DFT results

Ba2Ag5LaSe5S (space group Cm, no. 8), -0.5% biaxial strain parallel to (010) / r2SCAN meta-GGA / lowest zone-centre optic mode frequency (negative when imaginary): 32.20 1/cm / direction-averaged optical dielectric constant: 7.002 / mean long-wavelength refractive index: 2.646
ordered Ga0.25Al0.75Sb0.75As0.25 (space group R3m, no. 160) / r2SCAN meta-GGA / heat of formation: -0.32 eV/atom
LiZn2GaS4 (space group I-42m, no. 121) / HSE06 hybrid DFT / theoretical energy gap: 3.74 eV
ordered Sn0.5Ge0.5 (space group Imm2, no. 44) / DFT-LDA / lowest zone-centre optic mode frequency (negative when imaginary): 37.81 1/cm
ordered Ba0.5Sr0.25Ca0.25Te (space group I4/mmm, no. 139) / DFT (PBEsol) / ε(0): 15.7
Na3SbS4 (space group I-43m) / DFT-LDA / atomic volume: 21.4 A^3/atom [experiment: Na3SbS4 (P-421c): volume 23.39 Å³/atom (diffraction)]
calcium ferrite-type SrIn2O4, (010) biaxial strain, ε∥ = -3%, ε⊥ = 0 / DFT (PBEsol) / ε(0): 12.7 [experiment: unstrained SrIn2O4 (Pnma): static permittivity 11.2 (polycrystal, infrared reflectivity)]
Cs4Sn4BrCl11 (space group Pm) / rev-vdW-DF2 / atomic volume: 33.1 A^3/atom
KAlGe (space group P-6m2, no. 187) / r2SCAN meta-GGA / atomic volume: 28.9 A^3/atom
ordered Sn0.125Ge0.875 (space group I-42m, no. 121) / DFT-LDA / atomic volume: 23.1 A^3/atom
Li10N3Br (space group P-6m2, no. 187), -1% biaxial strain parallel to (0001) / HSE06 hybrid DFT / a-axis length: 7.260 Å / cell length c: 3.844 Å / density: 1.811 g cm⁻³ / mean distance to the closest neighbouring atom: 2.020 Å / shortest bond length from Br to its first coordination sphere: 2.851 Å / longest Br–neighbour distance in the first coordination sphere: 2.851 Å [experiment: unstrained Li10N3Br (P-6m2): a = 7.416, c = 3.865 Å (powder X-ray diffraction)]
YNbN2 (space group P63/mmc, no. 194), +1.5% biaxial strain parallel to (0001) / HSE06 hybrid DFT / lowest zone-centre optic mode frequency (negative when imaginary): 116.2 1/cm